{"formula": "CsCl-type NiIn", "case": "(110) surface plane, non-spin-polarized", "xc": "r²SCAN", "surface energy [J/m2]": 1.0}
{"formula": "BaOs2Si2", "sg": "Fddd", "case": "(111) surface plane", "xc": "r²SCAN", "surface energy [J/m2]": 1.3}
{"formula": "Cu5AgAl6Si11P20Se4", "sg": "P1", "xc": "HSE06", "energy of formation [eV/atom]": -0.4}
{"formula": "YAl2C2", "sg": "P-3m1", "xc": "r²SCAN", "width of the clear window above the lowest plasmon [eV]": 0.00, "width of the hyperbolic range of photon energy [eV]": 1.46, "chroma C*": 14, "lightness L*": 54, "redness a*": 14, "yellowness b*": 2}
{"formula": "BiScSe", "sg": "P4/nmm", "xc": "r²SCAN+rVV10", "volume [Å³/atom]": 25}
{"formula": "Ba2SrO3", "sg": "Immm", "xc": "r²SCAN", "energy of formation [eV/atom]": -2.8}
{"formula": "Al2VS4", "sg": "P-3m1", "xc": "r²SCAN+rVV10", "volume [Å³/atom]": 20}
{"formula": "Zn2P2O7", "sg": "C2", "xc": "HSE06", "theoretical band gap [eV]": 6.0}
{"formula": "BaTiF6", "sg": "R-3m", "case": "gap: G0W0", "xc": "the Bethe-Salpeter equation (on r²SCAN's bands, from G0W0's gap)", "theoretical photon energy of the first bright exciton (counted from G0W0's gap) [eV]": 6.35}
{"formula": "Al5CN4", "sg": "R3m", "xc": "r²SCAN", "remark": "the magnetic order is undecided", "net moment [μB/atom]": 0.0}
{"formula": "BiTeBr", "sg": "P3m1", "xc": "r²SCAN+rVV10", "lattice thermal conductivity along a at 300 K by the Boltzmann equation in r2SCAN [W/(m K)]": 3.02, "lattice thermal conductivity along b at 300 K by the Boltzmann equation in r2SCAN [W/(m K)]": 3.02, "lattice thermal conductivity along c at 300 K by the Boltzmann equation in r2SCAN [W/(m K)]": 0.80, "free path beyond which half of the heat is carried at 300 K by the Boltzmann equation in r2SCAN [nm]": 19.9, "mean lattice thermal conductivity with one isotope of each element at 300 K by the Boltzmann equation in r2SCAN [W/(m K)]": 2.29, "share of the heat-carrying phonons' scattering that is by four-phonon collisions at 300 K by the Boltzmann equation in r2SCAN [%]": 11.0, "measured": "thermal conductivity 1.3 W/(m K) (295 K, less the electrons' part, experimental lattice part)"}
{"formula": "HfGeSi", "sg": "Cmcm", "xc": "optB86b-vdW", "energy of formation [eV/atom]": -0.5}
{"formula": "Ca10Sc2N7", "sg": "P-3m1", "xc": "PBEsol", "bulk modulus [GPa]": 47}
{"formula": "TaTc", "sg": "Pm-3m", "xc": "r²SCAN", "energy of formation [eV/atom]": -0.6}
{"formula": "rock-salt SnSe", "sg": "Fm-3m", "case": "(311) surface", "xc": "r²SCAN", "remark": "perhaps lowered by a distortion", "surface energy [J/m2]": 0.2}
{"formula": "chalcopyrite CuAlTe2", "case": "temperature: 300", "xc": "r²SCAN", "lattice thermal conductivity in its best direction at 300 K by the Boltzmann equation in r2SCAN [W/(m K)]": 9.84, "mean lattice thermal conductivity with one isotope of each element at 300 K by the Boltzmann equation in r2SCAN [W/(m K)]": 10.03, "share of the heat-carrying phonons' scattering that is by four-phonon collisions at 300 K by the Boltzmann equation in r2SCAN [%]": 16.0, "free path beyond which half of the heat is carried at 300 K by the Boltzmann equation in r2SCAN [nm]": 149.7, "lattice thermal conductivity along a at 300 K by the Boltzmann equation in r2SCAN [W/(m K)]": 9.84, "lattice thermal conductivity along b at 300 K by the Boltzmann equation in r2SCAN [W/(m K)]": 9.84, "measured": "thermal conductivity 0.0325 W/(cm K) (chalcopyrite)"}
{"formula": "MgHgAu4O8", "sg": "P2/c", "xc": "r²SCAN", "bulk modulus [GPa]": 102}
{"formula": "AlSnAsO6", "sg": "P312", "xc": "TASK", "theoretical excess of the least direct gap over the band gap in TASK [eV]": 0.05}
{"formula": "LiMg6ScO8", "sg": "Fm-3m", "case": "(110) surface plane", "xc": "r²SCAN+rVV10", "surface energy [J/m2]": 2.8}
{"formula": "Bi3S4Cl", "sg": "P21/m", "case": "(100) surface plane", "xc": "r²SCAN", "ionization energy [eV]": 6.3}
{"formula": "TlInS2", "sg": "R-3m", "case": "temperature: 300", "xc": "Boltzmann equation in PET-MAD, on a structure that the potential relaxed and DFT didn't", "mean width of the phonons, as a share of their frequency, at 300 K by the Boltzmann equation in a learned potential [%]": 8.39}
{"formula": "TiV3O8", "sg": "P1", "xc": "r²SCAN+U", "density [g/cm³]": 3.92, "energy above competing phases [meV/atom]": 23}
{"formula": "Be9O6N2", "sg": "P63/mmc", "xc": "r²SCAN", "bulk modulus [GPa]": 222}
{"formula": "CaSeO3", "sg": "Pnma", "xc": "r²SCAN+rVV10", "volume [Å³/atom]": 14}